tetragonal Al5CoW2 in P4/mmm, tetragonal by MACE-MPA-0 (machine-learned potential) => volume per atom 14.2 Å³/atom
orthorhombic ordered Sn0.5Ge0.5N in Ima2, orthorhombic, -3% isotropic strain within the (010) plane by DFT (PBE) => volume per atom 13.8 Å³/atom
TiNi in P4/nmm, +3% biaxial strain in the (001) plane by optB86b-vdW => volume per atom 13.8 Å³/atom [lab value: unstrained TiNi (P21/m): volume = 13.73 Å³/atom (diffraction)]
Au3In2Sn3 in Pm by DFT (PBE) => volume per atom 25.0 Å³/atom
rhombohedral ordered HgSe0.4Te0.6 in R-3m, rhombohedral by PET-MAD-S 1.6 (machine-learned potential) => volume per atom 26.6 Å³/atom
orthorhombic MoSi6W2 in Fmmm, orthorhombic, -0.75% [001] uniaxial strain by DFT (PBEsol) => volume per atom 13.3 Å³/atom
hcp Nb by optB88-vdW => volume per atom 18.8 Å³/atom [lab value: Nb (Im-3m): volume = 18.07 Å³/atom (diffraction)]
hexagonal CHfNZr in P-6m2, hexagonal, -3% isotropic strain within the (0001) plane by AM05 => volume per atom 11.6 Å³/atom
trigonal CaGaGeH in P3m1, trigonal, +2% isotropic strain within the (0001) plane by DFT (r2SCAN) => volume per atom 18.1 Å³/atom [lab value: unstrained CaGaGeH (P3m1): volume = 17.90 Å³/atom (diffraction)]
Li7MnAs4 in P-42m by DFT (PBE) => volume per atom 19.0 Å³/atom
monoclinic BiSb3SeTe5 in Cm, monoclinic, +2.4% isotropic strain within the (010) plane by SevenNet-0+D3(BJ) (machine-learned potential) => volume per atom 31.8 Å³/atom
MoMg in Pm-3m by MACE-MPA-0 (machine-learned potential) => volume per atom 17.4 Å³/atom
hexagonal AgK5S3 in P-62m, hexagonal, +1% isotropic strain within the (0001) plane by DFT (PBE) => volume per atom 34.2 Å³/atom
Tl-1201 (Ba2CuO5Tl), +2% isotropic strain within the (001) plane by DFT (PBE) => volume per atom 16.4 Å³/atom [lab value: unstrained Ba2CuO5Tl (P4/mmm): volume = 15.71 Å³/atom (diffraction)]
Nb2CuAl in Pmmm, +2% biaxial strain in the (001) plane by DFT (r2SCAN) => volume per atom 16.1 Å³/atom
orthorhombic As2Sc2Se2Zr in Pmmm, orthorhombic, +1% isotropic strain within the (001) plane by DFT-LDA => volume per atom 21.6 Å³/atom